formula  space group  case  measured  functional  remark  result
AlGa4AsPSb3  P1  ordering with P1 symmetry, 60% of pairs unlike  -  PET-MAD-S 1.6+D3(BJ) (machine-learned potential)  -  energy of formation -0.3 eV per atom
Cu3Au-type Ir3Sc  -  -  -  PBEsol  -  volume 15 Å³ per atom
berlinite (AlPO4)  P3121  -  -  PBE0@PBE  -  calculated smallest direct gap 8.695 eV
SnCu2Au2Sb  I4mm  -  -  PET-OMat-S (machine-learned potential)  without LO-TO splitting  top optical phonon 164 cm⁻¹
tetragonal ZnP2  -  -  formation enthalpy -101.7 kJ/mol (tetragonal, 298 K)  PBEsol+D3  doubtful: it includes the strain energy of another functional's geometry  energy of formation -0.2 eV per atom
TiZr2HfO8  P2  [010]–[001] shear strain: +0.75%  -  r2SCAN  doubtful  hole mass (harmonic mean over directions) 3.034 m_e
NbTaN2  Cm  biaxially strained by -1% in the (010) plane  -  PBE  -  density of states within about 0.4 eV of the Fermi level 0.531 states/eV per atom
α-quartz SiO2  P3221  -  volume 12.58 Å³/atom (298 K, diffraction)  PBE  -  volume 13 Å³ per atom
HfCrGa4  Pmmm  -  -  PET-OMat-S (machine-learned potential)  -  shear modulus (Hill average) 31.03 GPa; Young's modulus (Hill average) 82.34 GPa; Poisson's ratio (Hill average) 0.327; longitudinal speed of sound in a polycrystal 3.775 km/s; transverse speed of sound in a polycrystal 1.915 km/s; elastic Debye temperature 250.2 K
Sn2In2Pd3Co3  Pmm2  -  -  PBE+rVV10L  doubtful: it includes the strain energy of another functional's geometry  energy of formation -0.1 eV per atom
Mo3WTe8  Imm2  +0.5% strain applied along the [001] axis  -  rev-vdW-DF2  -  lattice constant a 3.531 Å; lattice constant b 28.11 Å; lattice constant c 6.154 Å; density 8.115 g/cm³; mean distance to the nearest neighbour 2.733 Å; shortest distance from Mo to its first shell of neighbours 2.731 Å
MoW2  P-3m1  biaxially strained by +0.75% in the (0001) plane  -  PBEsol  without LO-TO splitting  top optical phonon 224 cm⁻¹
Al3P2As  Imm2  -  -  PBE+D4  -  lowest optical phonon at the zone centre (negative if imaginary) 109.2 cm⁻¹
cubic perovskite TaKO3  -  -4.5% strain along [111], no Poisson relaxation  unstrained TaKO3 (perovskite, Pm-3m): band gap 3.5 eV  HSE06@PBE  -  calculated band gap 3.8 eV
BiHgCs2F6  Fm-3m  at 3 gigapascals  -  PET-MAD-S 1.6 (machine-learned potential)  -  volume 21 Å³ per atom
Ga2InAs2Sb  P3m1  biaxially strained by +1% in the (10-10) plane  -  LDA  doubtful  density of states within about 0.2 eV of the Fermi level 0.029 states/eV per atom